- As1 Au1 K1 Rb1 (Ama2), 3 GPa: DFT (PBEsol) (remark: doubtful) total (electronic + ionic) dielectric constant 12.0
- N1 Ti1 (Pm-3m): r2SCAN meta-GGA mean atomic volume 11.6 Å³ per atom [measured: N1 Ti1 (Fm-3m): volume 9.49 Å³/atom (diffraction)]
- C1 N1 V1 Zr1 (R-3m), constrained to the VTiCN lattice: PBEsol+DMFT largest long-lived d-shell local moment in the paramagnetic state 0.184 μB, maximum short-time (τ = 0) d-shell moment 1.728 μB, quasiparticle mass enhancement factor m*/m_b 1.200
- Bi1 Co1 Se1 (Pmn2₁): mBEEF DOS within ~0.2 eV of E_F 0.263 states/eV per atom
- LaRu2SiAs (I4mm), -0.5% biaxial strain in the (001) plane: LDA+SOC DOS within ~0.2 eV of E_F 0.471 states/eV per atom
- As2 In7 P2 Sb3 (R3m), +2.4% strain along [0001], no Poisson relaxation: DFT (PBEsol) E(ε) − E(0) 4.981 meV per atom, σ (uniaxial, tension positive) 2.183 GPa
- Sr2Cr2OTe2F2 (I4/mmm), at 12 GPa: HSE06 hybrid DFT DOS within ~0.2 eV of E_F 0.062 states/eV per atom, spin polarization near the Fermi level 100 %, maximum site-projected spin moment 3.271 μB
- Bi1 O4 Ta1 (I4₁/a): WC calculated energy band gap 3.28 eV [measured: Bi1 O4 Ta1 (phase not stated): band gap 2.7 eV]